DFT results

Compound  Space group  lab value  Method  Volume [A^3/atom]
monoclinic Co₃Ni₂Rh₂  C2/m  -  r2SCAN  11.8
cubic La₃Sb₅O₁₂  I4̄3m  -  r2SCAN  17.5
cubic BaPdZn  P2₁3  -  r2SCAN  27.1
YNi3Si2  P6/mmm  -  r2SCAN  13.7
tetragonal CoIn₂Se₄  I4̄2m  -  r2SCAN+rVV10  26.7
rhombohedral CsKRe₂O₈  R3̄m  -  r2SCAN  19.3
SrMgIn2  Pnma  -  r2SCAN  27.9
hexagonal Tm₅Pt₃  P6₃/mcm  -  r2SCAN  22.4
orthorhombic C₂H₈B₂F₆LiNO  Cmcm  volume 9.37 Å³/atom (100 K, diffraction)  r2SCAN+rVV10  9.0
TiNb3Cr8  P3m1  -  r2SCAN  13.7
monoclinic Ba₂HgBiP  P2₁/m  -  r2SCAN+rVV10  36.1
monoclinic PdGa₂I₆Br₂  C2/m  -  r2SCAN+rVV10  36.7
half-Heusler NbIrGe  F4̄3m  NbIrGe (Pnma): volume 15.52 Å³/atom (diffraction)  r2SCAN  17.9
SrLaCu2Sb2  P-3m1  -  r2SCAN+rVV10  25.1
triclinic CdBiSb  P1  -  r2SCAN+rVV10  27.8
hexagonal TiAgAl₆  P6̄m2  -  r2SCAN  16.3
Cu6Zn8Al  R-3  -  r2SCAN  14.2
tetragonal CaGaAl  P4/nmm  -  r2SCAN  22.1
triclinic C₁₂H₁₂CuN₂O₂S  P1̄  -  r2SCAN+rVV10  10.2
Ti5Si2P2  Cmce  -  r2SCAN  14.9
tetragonal YPd₄  I4/m  -  r2SCAN  16.9
DyErSe2Br2  Pmm2  -  r2SCAN+rVV10  30.1
tetragonal Ag₆TaVS₈  P4̄m2  -  r2SCAN+rVV10  26.6
hexagonal Sr₂NiCu  P6₃/mmc  -  r2SCAN+rVV10  29.3